compound	space group	system	measured	theory	remark	result
wolframite-type MgMoO₄	P2/c, monoclinic	hafnium dopant on a molybdenum site (Hf_Mo), 1 in 4	MgMoO4 (C2/m): optical gap 4.97 eV (the energy at which the edge's Urbach tails converge, from 100 to 500 K, by optical absorption, on a single crystal)	DD-r²SCANH	doubtful	theoretical largest gap near EF 2.747 eV
In₅Ga₂P₆As	Cm, monoclinic	cadmium dopant on an indium site (Cd_In) (site 1 of 5), 20% Cd	-	DFT (LDA)	-	theoretical largest gap near EF 0.407 eV; theoretical E_gap (HOMO-LUMO) 0.000 eV
Al₈P₅As₃	Cm, monoclinic	silicon dopant on a phosphorus site (Si_P) (site 3 of 4), 1 in 10	-	DFT-HSE06	-	theoretical largest gap near EF 1.977 eV; theoretical E_gap (HOMO-LUMO) 0.000 eV
Sc₄In₂AlN₇	Imm2, orthorhombic	-	-	r²SCAN+D3(BJ)-ATM+SOC	-	theoretical largest gap near EF 1.653 eV; theoretical E_gap (HOMO-LUMO) 1.653 eV
NaGeCl₃	R3c, rhombohedral	-	-	r²SCAN50	-	theoretical largest gap near EF 7.190 eV; theoretical E_gap (HOMO-LUMO) 7.190 eV
In₂Ga₂SnO₈	P1̄, triclinic	lead dopant on an indium site (Pb_In), 1 in 4	-	DFT-HSE06	-	theoretical largest gap near EF 1.675 eV; theoretical E_gap (HOMO-LUMO) 0.000 eV
Sb2Te5	-	neutral Sb vacancy in a sheet, 35-atom cell	-	SOGGA	-	theoretical largest gap near EF 0.565 eV; theoretical E_gap (HOMO-LUMO) 0.000 eV
RbSnSe₂S	P1̄, triclinic	tellurium dopant on a sulfur site (Te_S), 10% Te	-	DFT-PBEsol	-	theoretical largest gap near EF 1.052 eV; theoretical E_gap (HOMO-LUMO) 1.052 eV
Sr₂OsO₆	P3̄, trigonal	-	-	DFT (LDA)	-	theoretical largest gap near EF 0.827 eV; theoretical E_gap (HOMO-LUMO) 0.827 eV
NaAgO	Cmme	Mg substituting for Ag, 1 in 8	-	DFT (LDA)	-	theoretical largest gap near EF 0.752 eV; theoretical E_gap (HOMO-LUMO) 0.000 eV
K₂CdCl₄	C2/m, monoclinic	bromine dopant on a chlorine site (Br_Cl) (next to 2 Cd), 1 in 16	-	DFT-HSE06	-	theoretical largest gap near EF 4.867 eV; theoretical E_gap (HOMO-LUMO) 4.867 eV
Ge₃Si₅	I4̄2m, tetragonal	-	-	GFN1-xTB (tight binding)	-	theoretical largest gap near EF 0.233 eV; theoretical E_gap (HOMO-LUMO) 0.233 eV
Mo3S5Te	-	neutral S vacancy (site 4 of 5) in a sheet, 27-atom cell	-	DFT-r2SCAN	-	theoretical largest gap near EF 1.171 eV; theoretical E_gap (HOMO-LUMO) 1.171 eV
CsPdO₆I	P312, trigonal	neutral krypton at an interstitial site (Krᵢ), 27-atom cell	-	HISS	-	theoretical largest gap near EF 4.102 eV; theoretical E_gap (HOMO-LUMO) 4.102 eV
SrPbCdO₂Cl₂	Cm, monoclinic	neutral lead antisite on the cadmium site (Pb_Cd), 28-atom cell	-	HISS	-	theoretical largest gap near EF 3.944 eV; theoretical E_gap (HOMO-LUMO) 3.944 eV
Cu₂SiSe₃	Cmc2₁, orthorhombic	gallium dopant on a silicon site (Ga_Si), 1 in 6	-	BEEF-vdW	-	theoretical largest gap near EF 0.661 eV; theoretical E_gap (HOMO-LUMO) 0.000 eV
RbCaH₂F	P4/mmm, tetragonal	-	-	HSE12	-	theoretical largest gap near EF 4.629 eV; theoretical E_gap (HOMO-LUMO) 4.629 eV
Y₃O₄Br	Cmcm, orthorhombic	-	-	RS-DDH	-	theoretical largest gap near EF 6.659 eV; theoretical E_gap (HOMO-LUMO) 6.659 eV
MgCd₅S₆	P3m1, trigonal	arsenic dopant on a sulfur site (As_S) (site 2 of 6), 1 in 18	-	DFT-HSE06	-	theoretical largest gap near EF 1.689 eV; theoretical E_gap (HOMO-LUMO) 0.000 eV
SnGa₂O₄	Ama2, orthorhombic	-	-	PBE0	-	theoretical largest gap near EF 4.867 eV; theoretical E_gap (HOMO-LUMO) 4.867 eV
Cd₃HgTe₄	Pmm2, orthorhombic	neutral vacant tellurium site (Va_Te) (next to 2 Cd and 2 Hg), 32-atom cell	Cd0.75Hg0.25Te (alloy, F-43m): optical gap 1.03 eV (film, electrodeposited, annealed at 300 C, optical absorption)	MN12-SX	-	theoretical largest gap near EF 1.374 eV; theoretical E_gap (HOMO-LUMO) 1.374 eV
Cs₂RbAlCl₆	Fm3̄m, cubic	neutral native chlorine interstitial (Clᵢ), 30-atom cell	-	DD-r²SCANH	doubtful	theoretical largest gap near EF 4.364 eV
Hf₂GeSiO₈	C2, monoclinic	-	-	AM05	-	theoretical largest gap near EF 4.449 eV; theoretical E_gap (HOMO-LUMO) 4.449 eV
MgZn₃O₄	Cc, monoclinic	neutral native zinc interstitial (Znᵢ), 32-atom cell	MgZn3O4 (alloy, P63mc): band gap 3.83 eV (film, optical absorption)	GW (G0W0@r²SCAN)	-	theoretical largest gap near EF 1.929 eV; theoretical E_gap (HOMO-LUMO) 1.929 eV
HP3-SiS₂	-	iron dopant on a silicon site (Fe_Si), 6.25% Fe	-	WC	doubtful	theoretical largest gap near EF 1.341 eV
WMo₃Se₄Te₄	Pmm2, orthorhombic	neutral vacant tellurium site (Va_Te) (next to 3 Mo), 24-atom cell	-	DD-RSH-CAM	-	theoretical largest gap near EF 0.365 eV; theoretical E_gap (HOMO-LUMO) 0.365 eV
MgYGaS₄	Imma, orthorhombic	neutral magnesium antisite on the gallium site (Mg_Ga), 28-atom cell	-	vdW-DF2	-	theoretical largest gap near EF 0.843 eV; theoretical E_gap (HOMO-LUMO) 0.000 eV
Hf₃Si₃N₈	C2, monoclinic	germanium dopant on a silicon site (Ge_Si) (site 2 of 2), 1 in 6	-	LAK	-	theoretical largest gap near EF 2.475 eV; theoretical E_gap (HOMO-LUMO) 2.475 eV
tetragonal PbTiO₃	-	-	-	optB88-vdW	-	theoretical largest gap near EF 1.832 eV; theoretical E_gap (HOMO-LUMO) 1.832 eV
Sr₄HfO₆	R3̄c, rhombohedral	neutral vacant hafnium site (Va_Hf), 44-atom cell	-	DFT-HSE06	-	theoretical largest gap near EF 3.718 eV; theoretical E_gap (HOMO-LUMO) 0.463 eV; net spin magnetisation per cell 4 Bohr magnetons; maximum site-projected spin moment 0.615 Bohr magnetons
MgCu₂SiSe₄	Pmn2₁, orthorhombic	tungsten dopant on a silicon site (W_Si), 12.5% W	-	DD-r²SCANH	-	theoretical largest gap near EF 1.944 eV; theoretical E_gap (HOMO-LUMO) 1.944 eV; net spin magnetisation per cell 2 Bohr magnetons; maximum site-projected spin moment 1.306 Bohr magnetons
LaAuS₂	Pc, monoclinic	arsenic dopant on a sulfur site (As_S) (next to 2 Au), 1 in 16	-	DD-r²SCANH	-	theoretical largest gap near EF 1.995 eV; theoretical E_gap (HOMO-LUMO) 1.995 eV; net spin magnetisation per cell 1 Bohr magnetons